Computed values

crystal & symmetry & system & method & remark & result & measured \\
\hline
MgZrRuRh & P-43m, cubic & - & r2SCAN meta-GGA & - & density 8.220 g/cm³; average nearest-neighbor distance 2.743 Å; lattice parameter along the a axis 6.368 Å & - \\
FeSnPb & Ima2, orthorhombic & AFM, alternating (110) planes & BLYP & - & DOS within ~0.4 eV of EF 0.973 states/eV per atom; maximum site-projected spin moment 2.219 μB & - \\
SrMnSb2 & P4/nmm, tetragonal & +1.5% biaxial strain parallel to (001) & DFT (PBEsol) & - & average volume per atom 26.7 Å^3/atom & - \\
C8H20Cu2I2N4S4 & P-1, triclinic & under 2 GPa pressure & HSE06+D3(BJ) & - & calculated E_gap 3.14 eV & - \\
MnFeCo20Pd2 & Amm2, orthorhombic & - & DFT (PBEsol) & doubtful: the cells may be in different spin or electronic states, so their differences needn't come from the stated change & DOS within ~0.4 eV of EF 1.161 states/eV per atom; near-EF spin polarization -31.25 %; maximum site-projected spin moment 2.295 μB & - \\
ScGeBiTe4 & - & sheet, +1.5% biaxial strain in its plane & HSE06 hybrid DFT & doubtful & electron affinity χ 5.07 eV & - \\
SrRuTeO6 & P-31c, trigonal & - & MACE-MPA-0+D3(BJ) (machine-learned potential) & - & bulk elastic modulus 83 GPa & - \\
VTe2 & P63mc & - & DFT-LDA & - & DOS within ~0.2 eV of EF 0.944 states/eV per atom; maximum site-projected spin moment 0.000 μB; near-EF spin polarization -0.98 % & - \\
4H-Ge & P63/mmc & +1.5% shear strain between [0001] and [11-20] & Tersoff (force field) & - & lowest zone-center optical phonon frequency (negative if imaginary) 75.05 cm-1 & - \\
BaPb2Te3 & P-3m1, trigonal & - & GLLB-SC & - & CBM effective mass 0.22 m0 & - \\
CaAuSb & P63mc, hexagonal & - & LAK & - & DOS within ~0.2 eV of EF 0.045 states/eV per atom & - \\
ordered Ba2.5Sr0.5LaIn4 & I4/mmm, tetragonal & -1% biaxial strain parallel to (100) & DFT (PBEsol) & - & average volume per atom 33.6 Å^3/atom & - \\
hcp La & - & - & HSE12s & - & calculated E_gap 0.00 eV & La (Fm-3m): band gap 0 eV (a metal, no gap) \\
Cu2GeTe3 & Fdd2, orthorhombic & - & r2SCAN meta-GGA & - & formation energy from the elements -0.12 eV/atom & Cu2GeTe3 (phase not stated): formation enthalpy -92 kJ/mol (298 K, EMF) \\
NpS & Fm-3m & - & r2SCAN meta-GGA & - & total magnetic moment per atom 2.10 μB/atom & - \\
SnMgSSe & - & nanosheet & WC & - & CBM effective mass 0.21 m0 & - \\
RbPrS2 & R-3m, rhombohedral & - & DFT (PBEsol) & - & lattice parameter along the a axis 4.149 Å; c 22.67 Å; density 4.283 g/cm³; average nearest-neighbor distance 2.941 Å; minimum first-shell distance around Pr 2.815 Å; longest Pr bond length in the first coordination shell 2.815 Å & a = 4.221, c = 22.897 Å \\
Y2Pd2In & P4/mbm, tetragonal & - & r2SCAN+SOC & - & calculated E_gap 0.00 eV & - \\
Ge2ZnO2Cl2 & C2/m, monoclinic & - & mBJ & - & CBM effective mass 0.71 m0 & - \\
Sr2PdCd & P4/mmm, tetragonal & - & r2SCAN meta-GGA & doubtful & mean magnitude of the group velocity on the Fermi surface 5.659 10⁵ m/s & - \\
MnNi6Hg & P-6m2, hexagonal & - & r2SCAN meta-GGA & - & density 10.35 g/cm³; average nearest-neighbor distance 2.507 Å; lattice parameter along the a axis 5.201 Å; c 4.160 Å; average nearest-neighbor distance at the 12-coordinate Hg site 2.612 Å & - \\
BaCrS2 & P4/nmm, tetragonal & all spins aligned parallel & r2SCAN meta-GGA & - & DOS within ~0.4 eV of EF 0.170 states/eV per atom; near-EF spin polarization 99.93 %; maximum site-projected spin moment 3.307 μB & - \\
In3Ga2AlP6 & Pm, monoclinic & shear strain of +2.25% between the [010] and [100] directions & r2SCAN meta-GGA & - & CBM effective mass 0.13 m0 & - \\
Pt6GeSi2 & Fmmm, orthorhombic & +1.6% biaxial strain parallel to (001) & r2SCAN meta-GGA & doubtful & E(ε) − E(0) 10.35 meV atom⁻¹ & - \\